Formula; Space group; Case; Theory; Remark; Result; measured
monoclinic TiHf₄O₁₀; C2/m, #12; -; DFT (PBE); doubtful; average electron effective mass 2.66 m₀; -
rhombohedral AlIn₄AsSb₄; R3̄m, #166; -; PET-OMAD-S (machine-learned potential); -; "arithmetic mean of the Voigt and Reuss shear moduli 18.80 GPa; VRH-averaged elastic modulus E 50.67 GPa; elastic tensor component C11 81.49 GPa; elastic tensor component C12 33.46 GPa; elastic tensor component C13 49.41 GPa; elastic tensor component C33 70.60 GPa"; -
hcp Re; P6₃/mmc, #194; -; r2SCAN meta-GGA; doubtful; electronic DOS in a window of about ±0.2 eV centered on the Fermi energy 0.802 states/eV per atom; -
monoclinic Ge₃Sc₂Se₃Te₃; C2/m, #12; uniaxial [001] strain of +0.8%; PET-OMat-S (machine-learned potential); -; volume 26.4 Å³ per atom; -
HfSSe; -; 2D sheet; DFT (PBE); -; average electron effective mass 0.38 m₀; -
cubic MgKH₃; Pm3̄m, #221; (001) biaxial strain, ε_∥ = +1.5%, ε_⊥ = 0; SevenNet-l3i5 (machine-learned potential); -; "strain energy 1.489 meV/atom; mean in-plane stress σ_∥ (positive = tensile) 1.183 GPa"; -
tetragonal PbHfBa₂O₆; P4/mmm, #123; +1% isotropic strain within the (001) plane; DFT (PBE); -; "strain energy 2.671 meV/atom; mean in-plane stress σ_∥ (positive = tensile) 2.677 GPa"; -
cubic InMn₃C; Pm3̄m, #221; treated as non-magnetic; DFT (PBEsol); -; "electronic DOS in a window of about ±0.4 eV centered on the Fermi energy 1.632 states/eV per atom; total energy relative to the ferromagnetically initialized calculation 171.4 meV per Mn atom"; -
cubic Al₄SbAs₃; P4̄3m, #215; uniaxial [001] strain of +3%; DFT (PBE); -; "ρ 3.712 g/cm3; average nearest-neighbor distance ⟨d_NN⟩ 2.533 Å; d_min(As–first shell) 2.518 Å; longest center-to-vertex distance in the As coordination polyhedron 2.521 Å; mean transverse normal strain -0.915 %"; -
orthorhombic Pb₂Cs₂ClBr₅; Fmm2, #42; -0.8% isotropic strain within the (010) plane; DFT (PBEsol); -; "longest center-to-vertex distance in the Br coordination polyhedron 2.987 Å; relative change in the (010) interplanar spacing 0.380 %"; -
W3NbS4Te4; Pm; -; r2SCAN+D3(BJ); -; volume 22.5 Å³ per atom; -
monoclinic AlScLa₂O₆; C2/m, #12; (100) biaxial strain, ε_∥ = +3%, ε_⊥ = 0; DFT (PBEsol); -; average electron effective mass 0.94 m₀; -
NbSe2; -; sheet; DFT (PBEsol); -; "electronic DOS in a window of about ±0.2 eV centered on the Fermi energy 0.887 states/eV per atom; mean in-plane stiffness (2D Young's modulus) 83.10 N/m"; -
Ga₄TeSeS₂; -; 2D sheet, strained +4% along both in-plane axes; PBEsol+D3(BJ); -; average electron effective mass 0.18 m₀; -
orthorhombic ZnSnPBi; I2₁2₁2₁, #24; -; DFT (PBEsol); -; "ρ 6.390 g/cm3; average nearest-neighbor distance ⟨d_NN⟩ 2.513 Å; a 5.874 Å; cell length b 6.038 Å; lattice constant c 12.43 Å; Bi-site bond length averaged over the 4 nearest neighbours 2.799 Å"; -
D019 SnTi₃; P6₃/mmc, #194; -; optB88-vdW; -; volume 17.9 Å³ per atom; -
PtSe₂; -; 2D sheet; revPBE; -; E_vac − E_CBM 4.29 eV; -
tetragonal Fe₃Pt; P4/mmm, #123; -; rSCAN; doubtful; mean Fermi velocity ⟨v_F⟩ 3.156 10⁵ m/s; -
monoclinic Ga₇P₄As₂Sb; Cm, #8; -; SevenNet-l3i5 (machine-learned potential); -; "arithmetic mean of the Voigt and Reuss shear moduli 33.79 GPa; VRH-averaged elastic modulus E 86.22 GPa; Hill-averaged Poisson ratio 0.276; calculated Vickers hardness (empirical relation) 5.102 GPa; v_L (polycrystal) 4.864 km s⁻¹; transverse sound velocity v_t of the polycrystalline aggregate 2.705 km s⁻¹"; -
K2PbAs2; Ibam; -; DFT (PBE); -; volume 36.8 Å³ per atom; -
trigonal NbTiZrN₃; P3m1, #156; -; DFT (PBE); -; electronic DOS in a window of about ±0.2 eV centered on the Fermi energy 0.394 states/eV per atom; -
cubic Zr₂LaNaO₆; Fm3̄m, #225; -; r2SCAN meta-GGA; -; average electron effective mass 2.81 m₀; -
tetragonal Al₂NP; P4̄m2, #115; +2.4% isotropic strain within the (110) plane; r2SCAN meta-GGA; -; "strain energy 10.71 meV/atom; mean in-plane stress σ_∥ (positive = tensile) 4.673 GPa"; -
BaIrAgIn2; I4mm; -; PET-MAD-S 1.6 (machine-learned potential); without LO-TO splitting; ω_max(Γ) 162 cm⁻¹; -
tetragonal Li₂S; P4₂/mnm, #136; -; LDA+SOC; -; hole effective mass m_h* harmonically averaged over directions 0.809 m₀; -
orthorhombic MoW₂TaSe₈; Pmm2, #25; -; optB88-vdW; -; electronic DOS in a window of about ±0.4 eV centered on the Fermi energy 0.257 states/eV per atom; -
cubic antiperovskite Li₃OCl; -; +2.25% isotropic strain within the (111) plane; r2SCAN meta-GGA; -; "strain energy 4.582 meV/atom; mean in-plane stress σ_∥ (positive = tensile) 2.817 GPa"; -
LiNbO3-type TiZnO₃; -; -; DFT (PBEsol); -; "ρ 5.252 g/cm3; average nearest-neighbor distance ⟨d_NN⟩ 1.889 Å; a 5.075 Å; lattice constant c 13.71 Å; Ti-site bond length averaged over the 6 nearest neighbours 1.984 Å"; "a = 5.095, c = 13.718 Å (LiNbO3 type); TiZnO3 (R-3): density = 5.16 g/cm³"
rocksalt SnTe; -; -; DFT (PBEsol); -; "arithmetic mean of the Voigt and Reuss shear moduli 30.82 GPa; VRH-averaged elastic modulus E 75.95 GPa; Hill-averaged Poisson ratio 0.232; v_L (polycrystal) 3.664 km s⁻¹; transverse sound velocity v_t of the polycrystalline aggregate 2.165 km s⁻¹; Debye temperature from elastic constants 227.1 K"; shear modulus = 20.8 GPa (isotropic average of measured elastic constants), Young's modulus = 51.2 GPa (ultrasonic pulse echo), Poisson's ratio = 0.267 (isotropic average of measured elastic constants), longitudinal speed of sound = 3.23 km/s (298 K), transverse speed of sound = 1750 m/s, or 1.75 km/s (ultrasonic pulse echo), Debye temperature = 132 K (cubic)
orthorhombic CuLaRbO₃; Imm2, #44; at a pressure of 6 GPa; PW91; -; volume 15.1 Å³ per atom; -
Ca3Ga8; Immm; -; r2SCAN meta-GGA; -; "a 4.266 Å; cell length b 4.295 Å; lattice constant c 25.49 Å; ρ 4.821 g/cm3; average nearest-neighbor distance ⟨d_NN⟩ 2.690 Å"; -
rhombohedral Al₂Cu₃Ir₃; R3̄m, #166; -; vdW-DF-cx; doubtful: it includes the strain energy of another functional's geometry; ΔE_f -0.12 eV/atom; -